Computed values

ZnFe3Ge2 [P6/mmm, No. 191]
functional: rMS-RPBEl
net magnetic moment μ: 0.85 Bohr magnetons per atom

AlInTi2 [P4/mmm, No. 123], (100)-plane biaxial strain: -1.6%
functional: LDA
atomic volume: 16.2 Å^3/atom

InWBa2O6 [Fm-3m, No. 225]
functional: PET-MAD-S 1.6 (machine-learned potential)
atomic volume: 14.1 Å^3/atom

BiAuCa [P63mc, No. 186]
functional: MS-PBEl
atomic volume: 26.3 Å^3/atom
measured: BiAuCa (F-43m): volume = 26.80 Å³/atom (diffraction)

W2B [I4/mcm, No. 140], under an applied pressure of 3 GPa
functional: LDA
DOS within ~0.2 eV of E_F: 0.587 states/eV per atom

GaAlCd2Ti2Hf2 [Pmm2, No. 25]
functional: r2SCAN
formation energy per atom: -0.24 eV/atom

Al3Pt5 [Pbam, No. 55]
functional: BEEF-vdW
computed electronic band gap: 0.00 eV

PbMnWO6 [P312]
functional: r2SCAN
atomic volume: 13.4 Å^3/atom

HfZr2VN4 [Cm], +1.5% uniaxial strain along [100]
functional: PBEsol
DOS within ~0.4 eV of E_F: 0.414 states/eV per atom
largest local magnetic moment (spin contribution): 0.946 μB
E(ε) − E(0): 2.743 meV atom⁻¹
uniaxial normal stress (compression negative): 5.450 GPa

Y3Ir [Cmcm], at 8 GPa
functional: LDA (VWN)
DOS within ~0.2 eV of E_F: 1.072 states/eV per atom

SnAlCo4Mn2 [R-3m, No. 166]
functional: PBEsol+DMFT
max. long-lived d moment (PM state): 3.425 μB
largest instantaneous d-shell magnetic moment: 3.605 μB

SnCu2Pd2 [C2/m, No. 12]
functional: PBEsol
remark: without LO-TO splitting
maximum zone-center phonon frequency (no LO-TO splitting): 206 cm^-1

Pt5CoAl4 [P4/mmm]
functional: BEEF-vdW
remark: doubtful: it relaxed to a cell whose proportions differ from the given one's by over 8%
net magnetic moment μ: 0.20 Bohr magnetons per atom

RuLa3Mg [Pm-3m, No. 221], (001) biaxial strain, ε_∥ = +1%, ε_⊥ = 0
functional: PET-MAD-S 1.6 (machine-learned potential)
E(ε) − E(0): 1.914 meV atom⁻¹
mean biaxial stress (tension positive): 0.886 GPa

MnReIr8 [P4/m], spins parallel
functional: r2SCAN
remark: doubtful
atomic volume: 14.2 Å^3/atom

Al3CrHg2O8 [R-3m, No. 166]
functional: revTPSS
largest local magnetic moment (spin contribution): 2.860 μB

Ir8Mg [I4/mmm, No. 139]
functional: MACE-MPA-0 (machine-learned potential)
wavenumber of the lowest-lying optical phonon at the Brillouin zone centre (negative if imaginary): 98.48 cm^-1

CH3SiNO [Pnma, No. 62], (001)-plane biaxial strain: +2%
functional: CHGNet 0.3.0+D3(BJ) (machine-learned potential)
remark: doubtful: it relaxed to a cell whose proportions differ from the given one's by over 8%
E(ε) − E(0): 0.541 meV atom⁻¹
mean biaxial stress (tension positive): 0.280 GPa

MgLi2SiS4 [C2]
functional: r2SCAN
strong optical absorption onset E_onset at 10 μm⁻¹: 4.786 eV
reflectance (589 nm): 13.25 %
index of refraction at 589 nm: 2.145
Im(ñ) at 589 nm: 0.000
index of refraction at 193 nm: 2.519
Im(ñ) at 193 nm: 1.482

Sr2Zn2GeSn [P-6m2]
functional: r2SCAN
computed electronic band gap: 0.00 eV

SrRb2F2I2 [I4/mmm, No. 139]
functional: PBEsol+D3(BJ)
reciprocal of the direction-averaged inverse hole effective mass: 1.015 m_0

CCl3F3Ge [C2/m, No. 12]
functional: r2SCAN+rVV10+SOC
atomic volume: 21.0 Å^3/atom

Mo3NbS4Se4 [P-6m2, No. 187]
functional: r2SCAN+D3(BJ)
atomic volume: 19.4 Å^3/atom

Mo8V3Ti [P-4m2, No. 115]
functional: PBEsol+DMFT
max. long-lived d moment (PM state): 0.914 μB
largest instantaneous d-shell magnetic moment: 2.145 μB
quasiparticle mass enhancement 1/Z: 1.420

Xe [Im-3m, No. 229], strained +1.2% in shear between [001] and [110]
functional: LDA
remark: doubtful
reciprocal of the direction-averaged inverse hole effective mass: 1.016 m_0

Mn2N [Pbcn], spins alternating (100) planes
functional: optB88-vdW
remark: doubtful: it includes the strain energy of another functional's geometry
total energy relative to the ferromagnetically initialized calculation: 73.20 meV per Mn atom

In4PAsSb2 [Amm2, No. 38], under an applied pressure of 1 GPa
functional: TASK
computed electronic band gap: 0.44 eV

MoWNb2Se8 [Pmm2, No. 25], [100] axis strained uniaxially by +2.25%
functional: r2SCAN+rVV10
DOS within ~0.4 eV of E_F: 0.397 states/eV per atom

TaHfGe [P4/nmm, No. 129]
functional: LDA
DOS within ~0.2 eV of E_F: 0.363 states/eV per atom

UCs2O4 [I4/mmm, No. 139], (001) biaxial strain, ε_∥ = +2.25%, ε_⊥ = 0
functional: PET-OMat-S+D3(BJ) (machine-learned potential)
E(ε) − E(0): 9.695 meV atom⁻¹
mean biaxial stress (tension positive): 3.135 GPa

Ga4NiPt2Y [R-3m, No. 166]
functional: SevenNet-l3i5 (machine-learned potential)
formation energy per atom: -0.69 eV/atom

NiMo8 [I4/mmm]
functional: HSE06
atomic volume: 14.9 Å^3/atom